Simulation summary

Compound  Space group  System  Functional  Remark  Highest zone-center phonon [cm⁻¹]  expt.
RbYOTe  Pmm2, orthorhombic  -2.25% biaxial strain parallel to (001)  PBEsol  without LO-TO splitting  415  -
Mo3InTe3  P6_3/m, hexagonal  -  PET-OMAD-S (machine-learned potential)  without LO-TO splitting  268  -
ordered Co2In0.5Al0.5B2  Cmmm, orthorhombic  -  PET-OMat-S (machine-learned potential)  without LO-TO splitting  930  -
HfSSe  P2/m, monoclinic  uniaxial [001] strain of +0.5%  PET-OMat-S+D3(BJ) (machine-learned potential)  without LO-TO splitting  315  -
α-Ti  P63/mmc  +0.8% biaxial strain in the (0001) plane  PBEsol  without LO-TO splitting  201  -
Hg2AsBr  R-3m, rhombohedral  -  PBE  without LO-TO splitting  113  -
FeB-type TiSi  Pnma  -  PBE  without LO-TO splitting  448  -
WMoS4  P-6m2  at 1 GPa  PBE+D3(BJ)  without LO-TO splitting  470  -
B6O  R-3m  +0.8% uniaxial strain along [1-100]  PBEsol  without LO-TO splitting  1144  -
CdC2Se2  Pc, monoclinic  -  PET-OMAD-S (machine-learned potential)  without LO-TO splitting  996  -
Mg2PdAg  P4/mmm, tetragonal  -  PBE  without LO-TO splitting  270  -
BaMgC2O6  R-3m, rhombohedral  +2.25% biaxial strain in (10-10), no Poisson relaxation  PBE  without LO-TO splitting  1402  -
BiSbSe3  -  2D sheet, isotropic in-plane strain of -1%  LDA  without LO-TO splitting  212  -
Nb3WO8  C2/m  -  PET-OMat-S (machine-learned potential)  without LO-TO splitting  684  -
hexagonal diamond Si  P63/mmc  -0.5% biaxial strain in the (10-10) plane  spline MEAM (force field)  without LO-TO splitting  514  unstrained Si (4-layer polytype, P63/mmc): highest zone-centre phonon = 516 cm⁻¹ (powder, Raman at room temperature)
BP  P-6m2, hexagonal  -  LDA  without LO-TO splitting  992  BP (zinc blende, F-43m): highest zone-centre phonon = 794 cm⁻¹ (300 K, Raman scattering)
low quartz (SiO2)  -  -  non-SCC DFTB (tight binding)  without LO-TO splitting  1178  highest zone-centre phonon = 1157 cm⁻¹ (1.5 K, infrared reflectivity fit)
ordered W0.5Mo0.5O2  Cmmm, orthorhombic  -  MACE-MPA-0 (machine-learned potential)  doubtful: it relaxed to a cell whose proportions differ from the given one's by over 8%; without LO-TO splitting  703  -
ZrHf2N4  R3m, rhombohedral  -  PET-OMAD-S (machine-learned potential)  without LO-TO splitting  796  -
rocksalt MnTe  Fm-3m, cubic  -  PBE  not the ground state; without LO-TO splitting  138  MnTe (F-43m): highest zone-centre phonon = 190 cm⁻¹ (film, 17 K, Raman scattering)
InCu7O4  C2/m  -2% biaxial strain in the (001) plane  MACE-MPA-0 (machine-learned potential)  without LO-TO splitting  636  -
Sn2Ge3S5  C2/m  -  PET-OMat-S (machine-learned potential)  without LO-TO splitting  226  -
ordered In0.25Ga0.25Sc0.5N  P3m1, trigonal  using the InGaAl2N4 cell parameters  PBE  without LO-TO splitting  771  -
ScTaO4  P-4m2, tetragonal  -  PBEsol  without LO-TO splitting  678  -